Computed values

compound	symmetry	case	theory	remark	average volume per atom [Å³ per atom]	observed
W3Te5S	Cm, monoclinic	-	r²SCAN+rVV10	-	24.8	-
RuPtGa2	P4/mmm, tetragonal	-	DFT-LDA	-	13.6	-
SiGe9	I-4m2, tetragonal	-0.8% uniaxial strain along [110]	HSE06 hybrid DFT	-	22.6	-
tetragonal AgGaS2	-	+3% biaxial strain in the (110) plane	HSE06 hybrid DFT	-	22.5	unstrained AgGaS2 (I-42d): volume = 21.15 Å³/atom (diffraction)
CaInP	P3m1, trigonal	-	DFT (PBEsol)	-	25.1	-
LuTaS4	C2/c, monoclinic	+0.5% uniaxial strain along [001]	r2SCAN meta-GGA	-	21.0	-
PtZn2	P-3m1, trigonal	-	vdW-DF3-opt1	-	14.4	-
NaFeI4	I-4	-	DFT (PBEsol)	not the ground state	43.2	-
Mg2BeHg3Te6	P3m1	-	r²SCAN+SOC	-	32.7	-
In5NP4	R3m, rhombohedral	+1.5% uniaxial strain along [0001]	HISS	-	23.2	-
TiPd2	Immm, orthorhombic	-	DFT (PBEsol)	-	14.8	-
KNa2ZnH5	Immm	-	WC	-	12.9	-
SrYAgSe3	Cmcm, orthorhombic	-	SevenNet-0 (machine-learned potential)	-	26.2	-
chalcopyrite ZnSnAs2	I-42d, tetragonal	-	DFT-LDA	-	24.3	volume = 25.04 Å³/atom (diffraction)
Zr2MoAg	P4/mmm, tetragonal	-	DFT (PBEsol)	-	18.8	-
TeBiBr	P3m1	-	PET-OMat-S+D3(BJ) (machine-learned potential)	-	34.4	-
MgSc2GeO6	R3, rhombohedral	-	DFT-LDA	-	10.3	-
CaTiF6	C2/m, monoclinic	-	DFT-LDA	-	16.6	CaTiF6 (R-3m): volume = 16.99 Å³/atom (diffraction)
InY4Ga3	P4/mmm, tetragonal	-	r2SCAN meta-GGA	-	23.7	-
Ni3Ga	Pm-3m	-	PET-OMat-S (machine-learned potential)	-	11.4	-
CaAsN	P2_1/m, monoclinic	-	DFT (PBEsol)	-	18.0	-
RuAgCu2	Pmm2, orthorhombic	-	r2SCAN meta-GGA	-	13.6	-
AlSiCN	P3m1, trigonal	at 8 GPa	DFT-LDA	-	9.9	-
Hg3ZnSTe3	R3m	-1.2% biaxial strain in the (11-20) plane	DFT-LDA	-	29.3	-